crystal  symmetry  case  theory  result  lab value
SnGeTe₂  R3m  -  strained cells' stresses (r²SCAN)  longitudinal modulus, as AMSET was given it 58 GPa  -
type-a CuKF₃  -  -  HSE06 hybrid DFT  theoretical least direct gap 4.47 eV  -
tantalum vanadium carbide TaV₅C₃  C2/m  -  r²SCAN, from the Fermi surface  mean plasma frequency 3.55 eV  -
Hf-Zr-Ru compound HfZrRu₂  Fm3̄m  (100) surface plane  r2SCAN meta-GGA  work function 3.34 eV  -
Sm2B4O9  P-1  -  r2SCAN meta-GGA  bulk modulus 159 GPa  -
aluminum tantalum oxide AlTaO₄  Pbcn  temperature: 300  HSE06 hybrid DFT  lattice thermal conductivity along c at 300 K by the Boltzmann equation in HSE06 12.38 W/(m K)  AlTaO4 (C2/m): thermal conductivity 3.9 W/(m K) (polycrystal, 94.5% dense, 298 K, laser flash with DSC heat capacity)
zirconium titanium oxide Zr₂TiO₃  P6̄2m  -  r²SCAN+U  shear modulus 127 GPa; Young's modulus 319 GPa  -
chalcopyrite BeSiAs₂  -  -  HSE06 hybrid DFT  complexity factor of the electrons in HSE06 4.4; electron mass in HSE06, in the lightest direction 0.32 mₑ; electron mass in HSE06, in the heaviest direction 0.38 mₑ; least vertical distance from the electrons' band to the next, near its edge, in HSE06 0.00 eV; assured complexity factor of the electrons in HSE06 1.5; assured density-of-states mass of the electrons in HSE06 0.45 mₑ  -
sulvanite-type Cu3VTe4  P-43m  temperature: 600, bands: hse06, carriers: electrons, doping: 19  perturbation theory (r²SCAN)  electronic permittivity, as AMSET was given it 10.1  -
magnesium mercury telluride Mg₂HgTe₃  P3m1  -  HSE06 hybrid DFT  theoretical band gap 1.37 eV  -
copper sulfide Cu₃S₄  Fd3̄m  -  r2SCAN meta-GGA  bulk modulus 100 GPa  -
C₄H₄BBr  P2₁2₁2  -  r²SCAN+D4  density 1.70 g/cm³; energy above competing phases 311 meV/atom  -
Sc2PtAuSiSb  R3m  -  r2SCAN meta-GGA  density 8.54 g/cm³; energy above competing phases 40 meV/atom; cohesive energy 5.08 eV/atom  -
yttrium sulfide Y₂S₃  P4̄m2  -  HSE06 hybrid DFT  theoretical band gap 1.20 eV  Y2S3 (monoclinic, P21/m): band gap 2.58 eV
rhombohedral LaGaO3  R-3c  (10-14) surface  r2SCAN meta-GGA  surface energy 1.19 J/m²  -
SrCs₃SiS₄I  C2/c  -  HSE06 hybrid DFT  theoretical least direct gap 4.20 eV; theoretical band gap with spin-orbit coupling 4.14 eV  -
Fe-Co-Pt compound Fe₂CoPt  P4/mmm  (102) surface plane  r2SCAN meta-GGA  surface energy 2.06 J/m²  -
GaGe₂Si₄As  Pmm2  -  HSE06 hybrid DFT  theoretical least direct gap 1.03 eV  -
indium aluminum antimonide InAlSb₂  R3m  -  HSE06 hybrid DFT  theoretical band gap 1.17 eV  -
Be6B2S  Immm  (001) surface  r2SCAN meta-GGA  work function 4.73 eV  -
strontium tantalum oxide SrTa₄O₁₁  P6₃22  (112̄0) surface plane  r2SCAN meta-GGA  surface energy 1.17 J/m²  -
CdCu₂GeSe₃S  Cm  -  r2SCAN meta-GGA  formation energy -0.44 eV per atom  -
GaRbCs₂OS₂  P2₁/c  -  DD-r²SCANH with spin-orbit coupling  excess of the least direct gap over the band gap by DD-r2SCANH 0.09 eV  -
potassium sodium indium oxide KNaIn₂O₄  R3̄m  wavelength: 248, thickness: 2000, diameter: 50, bias: 3, gap: HSE06, bands: semilocal  AMSET (on r²SCAN's bands)  mobility of electrons in the photodiode 127.2 cm²/(V s); mobility of holes in the photodiode 4.7 cm²/(V s)  -